Calculated properties

Calculations on BaReO3 (space group #221) (+1% biaxial strain parallel to (111)) with MACE-MPA-0 (machine-learned potential) yield a total energy per atom referenced to zero strain of 1.845 meV/atom and an average in-plane normal stress (+ tensile, − compressive) of 2.194 GPa.
With PW91, we obtain for GeTaCSn (space group Pmm2) an electronic DOS in a window of about ±0.2 eV centered on the Fermi energy of 0.570 states/eV per atom and a Fermi-surface average of v_F of 4.599 10⁵ m/s.
Calculations on MgZnSe2 (space group R3m) with PBEsol yield a volume of 24.2 A^3/atom.
With PBE+rVV10L, we obtain for NbF5 (niobium pentafluoride) (space group #87) (remark: doubtful) an electron effective mass of 2.82 m₀.
With EAM (force field), we obtain for PdNi (space group #187) (remark: without LO-TO splitting) a maximum zone-center phonon frequency (no LO-TO splitting) of 248 1/cm.
Calculations on ordered In0.5Ga0.5Sb (space group #156) ([1-100] axis strained uniaxially by -3%) with PBE (remark: without LO-TO splitting) yield a maximum zone-center phonon frequency (no LO-TO splitting) of 199 1/cm.
Calculations on alpha-sodium hydroxide (space group #63) (+3% biaxial strain parallel to (001)) with PET-OMat-S (machine-learned potential) yield a total energy per atom referenced to zero strain of 3.315 meV/atom and an average in-plane normal stress (+ tensile, − compressive) of 1.454 GPa.
With PBE, we obtain for cubic cesium lead trifluoride (space group #221) a lowest ω_opt(Γ) (< 0 if imaginary) of -49.12 1/cm.
Calculations on Fe7Co (space group Im-3m) (+1.2% biaxial strain in the (001) plane) with PET-OMat-S (machine-learned potential) yield a total energy per atom referenced to zero strain of 2.577 meV/atom and an average in-plane normal stress (+ tensile, − compressive) of 2.944 GPa.
Calculations on Lu3V3Sb4 (space group #220) with PBE yield a net magnetization of 1.08 Bohr magnetons per atom.
Calculations on ordered Cu2Sb0.25As0.75 (space group #38) (+0.5% biaxial strain parallel to (010)) with PET-OMAD-S (machine-learned potential) yield a volume of 14.3 A^3/atom.
In the lab, In0.75Al0.25P (alloy, P63mc) shows a band gap of 2.05 eV (nanostructure, 300 K, cathodoluminescence). Calculations on ordered In0.75Al0.25P (space group #160) with HSE06 yield a calculated E_gap of 1.92 eV.
Calculations on ordered PdNiGe0.5Si1.5 (space group #6) with TPSS yield an electronic DOS in a window of about ±0.2 eV centered on the Fermi energy of 0.266 states/eV per atom.
With PBEsol, we obtain for ordered In0.5GaAl0.5O3 (space group #8) (+1% biaxial strain parallel to (001)) a calculated lowest direct band-gap energy E_dir of 2.286 eV.
Calculations on ordered ZnSn0.5Ge0.5O3 (space group #146) (at p = 8 GPa) with PBE yield a lattice parameter a of 5.154 Å, a length of lattice vector c of 13.75 Å, a mass density of 6.586 g/cc, an average nearest-neighbour interatomic distance of 1.950 Å, a shortest O–neighbor distance in the first coordination shell of 1.889 Å and a distance from O to its farthest first-shell neighbor of 2.239 Å.
Calculations on W4S5Se3 (space group Pm) (Pm order with 25% unlike pairs) with GW (G0W0 from PBE) yield a calculated lowest direct band-gap energy E_dir of 1.675 eV.